Computed values

## VReBr₆ in P31m, No. 157
r2SCAN+U+rVV10 results
largest atom-resolved magnetic moment: 2.31 μB
magnetic polarization J: 0.00 T
energy advantage of parallel spin alignment over the best alternative arrangement: -138.7 meV per magnetic atom

## RbCuMnF₆ in P4̄m2, No. 115
r2SCAN+U results
largest atom-resolved magnetic moment: 3.84 μB
magnetic polarization J: 0.28 T
absolute DOS spin polarization at E_F: 100 %
energy advantage of parallel spin alignment over the best alternative arrangement: -46 meV per magnetic atom

## Mg₃Fe₂O₅ in Cm, No. 8
r2SCAN+U results
remark: the magnetic order is undecided
largest atom-resolved magnetic moment: 3.58 μB
magnetic polarization J: 0.06 T
absolute DOS spin polarization at E_F: 82 %
energy advantage of parallel spin alignment over the best alternative arrangement: -43 meV per magnetic atom

## Li2WCl6 in C2/m
r2SCAN+rVV10 results
remark: the magnetic order is undecided
largest atom-resolved magnetic moment: 1.11 μB
magnetic polarization J: 0.00 T
energy advantage of parallel spin alignment over the best alternative arrangement: -1 meV per magnetic atom

## Ag₃F₈ in P1̄, No. 2
DFT-HSE06 results
largest atom-resolved magnetic moment: 0.63 μB
magnetic polarization J: 0.00 T

## TlBa₂UO₆ in Fm3̄m, No. 225
r2SCAN+U results
largest atom-resolved magnetic moment: 0.88 μB
magnetic polarization J: 0.00 T
energy advantage of parallel spin alignment over the best alternative arrangement: -3 meV per magnetic atom

## Li₅Cr₃O₈ in P4₃2₁2, No. 96
r2SCAN+U results
remark: the magnetic order is undecided
largest atom-resolved magnetic moment: 2.28 μB
magnetic polarization J: 0.60 T

## SrCoN in P4₂/mmc, No. 131
DFT-r2SCAN results
largest atom-resolved magnetic moment: 1.44 μB
magnetic polarization J: 0.00 T
absolute DOS spin polarization at E_F: 0.0 %
energy advantage of parallel spin alignment over the best alternative arrangement: -303 meV per magnetic atom

## FeVMoO7 in R3
DFT-r2SCAN results
largest atom-resolved magnetic moment: 3.87 μB
magnetic polarization J: 0.00 T
energy advantage of parallel spin alignment over the best alternative arrangement: -13 meV per magnetic atom
experimental value: FeVMoO7 (P-1): ordered moment 4 μB (for Fe, at 4 K, by neutron diffraction)

## Mn₂RuSi in F4̄3m, No. 216
DFT-r2SCAN results
largest atom-resolved magnetic moment: 3.38 μB
magnetic polarization J: 0.00 T
absolute DOS spin polarization at E_F: 0.0 %
energy advantage of parallel spin alignment over the best alternative arrangement: -168 meV per magnetic atom

## FeGaO₃ (gallium iron oxide) in Cm, No. 8
DFT-r2SCAN results
largest atom-resolved magnetic moment: 3.78 μB
magnetic polarization J: 0.00 T
energy advantage of parallel spin alignment over the best alternative arrangement: -247 meV per magnetic atom
experimental value: FeGaO3 (Pna21): ordered moment 3.9 μB (for Fe, Fe1 site); FeGaO3 (orthorhombic Pc2_1n, Pna21): saturation moment per atom 0.09 μB (ceramic, 5 K, vibrating sample magnetometry)

## Cr₂O₃ (chromium sesquioxide) in Pn3̄m, No. 224
r2SCAN+U results
largest atom-resolved magnetic moment: 2.47 μB
magnetic polarization J: 0.00 T
energy advantage of parallel spin alignment over the best alternative arrangement: -40 meV per magnetic atom
experimental value: Cr2O3 (R-3c): ordered moment 2.76 μB (for Cr, extrapolated to 0 K)

## CoO2 in P-4m2
r2SCAN+U results
largest atom-resolved magnetic moment: 2.78 μB
magnetic polarization J: 0.00 T
energy advantage of parallel spin alignment over the best alternative arrangement: -397 meV per magnetic atom

## LiCdCrF6 in P-31c
r2SCAN+U results
remark: the magnetic order is undecided
largest atom-resolved magnetic moment: 2.41 μB
magnetic polarization J: 0.33 T
energy advantage of parallel spin alignment over the best alternative arrangement: 0.0 meV per magnetic atom

## Sr₂CoRuO₆ in C2/m, No. 12
r2SCAN+U results
largest atom-resolved magnetic moment: 2.92 μB
magnetic polarization J: 0.00 T

## Cs₂Co₂O₅ in R3̄, No. 148
DFT-r2SCAN results
largest atom-resolved magnetic moment: 2.66 μB
magnetic polarization J: 0.00 T
energy advantage of parallel spin alignment over the best alternative arrangement: -573.4 meV per magnetic atom

## KMnTe₂ in I4̄m2, No. 119
DFT-HSE06 results
largest atom-resolved magnetic moment: 4.43 μB
magnetic polarization J: 0.00 T
energy advantage of parallel spin alignment over the best alternative arrangement: -14 meV per magnetic atom

## Co₉Ni₇H₄ in R3m, No. 160
DFT-r2SCAN results
largest atom-resolved magnetic moment: 2.00 μB
magnetic polarization J: 1.26 T
absolute DOS spin polarization at E_F: 70 %
energy advantage of parallel spin alignment over the best alternative arrangement: 4 meV per magnetic atom

## Ti₂NbPt in Ama2, No. 40
DFT-r2SCAN results
largest atom-resolved magnetic moment: 0.37 μB
magnetic polarization J: 0.00 T
absolute DOS spin polarization at E_F: 0.0 %
energy advantage of parallel spin alignment over the best alternative arrangement: -4 meV per magnetic atom

## Nb2Fe3Ga in P63/mmc
DFT-r2SCAN results
largest atom-resolved magnetic moment: 2.41 μB
magnetic polarization J: 0.00 T
absolute DOS spin polarization at E_F: 0.0 %
energy advantage of parallel spin alignment over the best alternative arrangement: -34 meV per magnetic atom

## ScCrF₅ in P1̄, No. 2
r2SCANh results
largest atom-resolved magnetic moment: 3.04 μB
magnetic polarization J: 0.00 T
energy advantage of parallel spin alignment over the best alternative arrangement: 0.0 meV per magnetic atom

## Mn2VF6 in P-31m
r2SCAN+U results
largest atom-resolved magnetic moment: 4.27 μB
magnetic polarization J: 0.72 T
energy advantage of parallel spin alignment over the best alternative arrangement: -8 meV per magnetic atom

## NpReB4 in Cmmm
DFT-r2SCAN results
largest atom-resolved magnetic moment: 2.97 μB
magnetic polarization J: 0.00 T
absolute DOS spin polarization at E_F: 0.0 %
energy advantage of parallel spin alignment over the best alternative arrangement: -18 meV per magnetic atom

## Zr₂V₃F₁₅ in P2/m, No. 10
r2SCAN+U results
largest atom-resolved magnetic moment: 2.05 μB
magnetic polarization J: 0.00 T
energy advantage of parallel spin alignment over the best alternative arrangement: -6 meV per magnetic atom

## K5V4Mo7O31 in Amm2
DFT-r2SCAN results
remark: the magnetic order is undecided
largest atom-resolved magnetic moment: 0.27 μB
magnetic polarization J: 0.00 T
absolute DOS spin polarization at E_F: 0.0 %
energy advantage of parallel spin alignment over the best alternative arrangement: -6 meV per magnetic atom

## K₃MnTe₄Br in I4/mcm, No. 140
DFT-PBE results
largest atom-resolved magnetic moment: 3.13 μB
magnetic polarization J: 0.00 T
energy advantage of parallel spin alignment over the best alternative arrangement: -3 meV per magnetic atom

## Ba3VO5 in I4/mcm
DFT-PBE results
largest atom-resolved magnetic moment: 0.65 μB
magnetic polarization J: 0.07 T
absolute DOS spin polarization at E_F: 100 %
energy advantage of parallel spin alignment over the best alternative arrangement: 5 meV per magnetic atom

## LiMnP in P4/nmm, No. 129
DFT-r2SCAN results
largest atom-resolved magnetic moment: 3.55 μB
magnetic polarization J: 0.00 T
energy advantage of parallel spin alignment over the best alternative arrangement: -431.5 meV per magnetic atom

## NpRhSn in P6̄2m, No. 189
DFT-PBE results
largest atom-resolved magnetic moment: 3.47 μB
magnetic polarization J: 0.00 T
absolute DOS spin polarization at E_F: 0.0 %
energy advantage of parallel spin alignment over the best alternative arrangement: -10 meV per magnetic atom

## K₃Fe₈F₂₄ in Pm3̄m, No. 221
r2SCAN+U+rVV10 results
largest atom-resolved magnetic moment: 4.06 μB
magnetic polarization J: 0.07 T
absolute DOS spin polarization at E_F: 100 %
energy advantage of parallel spin alignment over the best alternative arrangement: -88 meV per magnetic atom

## NaFeO₂ (sodium ferrite) in P2₁3, No. 198
r2SCAN+U results
largest atom-resolved magnetic moment: 3.66 μB
magnetic polarization J: 0.00 T
energy advantage of parallel spin alignment over the best alternative arrangement: -310 meV per magnetic atom
experimental value: NaFeO2 (R-3m): saturation moment per atom 1.25 μB (in a saturating field, pulsed-field magnetization to 25 T); NaFeO2 (β, Pna21): ordered moment 4.2 μB (for Fe, 290 K)

## Ba₂MnO₂(CO₃) in Pc, No. 7
DFT-r2SCAN results
largest atom-resolved magnetic moment: 3.95 μB
magnetic polarization J: 0.00 T
energy advantage of parallel spin alignment over the best alternative arrangement: -71 meV per magnetic atom